Simulation summary

Compound	Space group	System	experiment	Method	Remark	Volume [Å³/atom]
Hf2SSeTe2	Pmm2	at 1 GPa	-	BEEF-vdW	-	28.8
CdSnAs2	Ama2	-	-	DFT (PBEsol)	-	28.1
V-Re compound VRe<sub>2</sub>	Fd-3m	-	-	MACE-MPA-0 (machine-learned potential)	-	15.9
MgZrNi<sub>2</sub>Sb<sub>2</sub> (magnesium zirconium nickel antimonide)	R3m	-	-	DFT (r2SCAN)	-	18.7
Hf<sub>5</sub>Si<sub>3</sub> (hafnium silicide)	P6<sub>3</sub>/mcm	-	-	AM05	-	18.0
Sc<sub>5</sub>AsO<sub>4</sub>	Immm	-	-	DFT (PBEsol)	-	12.7
COS	R3m	at 2 GPa	-	MACE-MPA-0+D3(BJ) (machine-learned potential)	-	19.6
C<sub>16</sub>H<sub>11</sub>ClO	P1	+1% equibiaxial strain in (001)	unstrained C16H11ClO (P1): volume 10.22 Å³/atom (100 K, diffraction)	PET-MAD-S 1.6+D3(BJ) (machine-learned potential)	-	10.2
Ba2NiAg3Si2	P3m1	at 2 GPa	-	DFT (r2SCAN)	-	23.1
IrGe (iridium germanide)	P2<sub>1</sub>3	-	IrGe (Pnma): volume 15.37 Å³/atom (diffraction)	MACE-MPA-0 (machine-learned potential)	-	14.7
Sc2Y2GaN5	R-3m	-	-	AM05	-	12.0
Ru-Rh-Co compound Ru<sub>3</sub>RhCo<sub>3</sub>	R3m	-	-	MACE-MPA-0 (machine-learned potential)	-	12.9
U-Co-Ga compound UCoGa	P-62m	-	-	DFT (PBEsol)	-	15.7
MgSnPAs	I2<sub>1</sub>2<sub>1</sub>2<sub>1</sub>	-	-	PET-OMat-S (machine-learned potential)	-	27.0
CoSe2	C2/m	at 6 GPa	CoSe2 (Pa-3) at ambient pressure: volume 16.76 Å³/atom (diffraction)	hybrid DFT (HSE06)	-	16.0
Mg<sub>4</sub>Zn<sub>3</sub>CdSe<sub>8</sub> (magnesium zinc cadmium selenide)	C2	+3% [001] uniaxial strain	-	MACE-MPA-0 (machine-learned potential)	-	26.4
CrRh2	I4/mmm	-	-	MACE-MPA-0 (machine-learned potential)	-	13.6
Cr-Ni-Sn compound CrNiSn	F-43m	-	-	MS-PBEl	not the ground state; doubtful	17.1
Li<sub>3</sub>CrO<sub>3</sub>H<sub>3</sub>	R3	-	-	hybrid DFT (HSE06)	-	9.2
KLaS<sub>2</sub> (potassium lanthanum sulfide)	R-3m	-	volume 28.79 Å³/atom (300 K, diffraction)	hybrid DFT (HSE06)	-	29.2
ZrTiNi<sub>2</sub>Ge<sub>2</sub> (zirconium titanium nickel germanide)	Pmn2<sub>1</sub>	-	-	DFT (PBEsol)	-	14.4
C<sub>6</sub>H<sub>16</sub>Al<sub>2</sub>Cl<sub>4</sub>N<sub>2</sub>	P-1	at a pressure of 1 GPa	-	PET-OMAD-S+D3(BJ) (machine-learned potential)	-	10.0
Ag-Cu-In compound Ag<sub>2</sub>CuIn<sub>2</sub>	C2/m	-	-	DFT (LDA)	-	17.5
MgIn2P2	P63/mmc	-	-	DFT (PBEsol)	-	22.4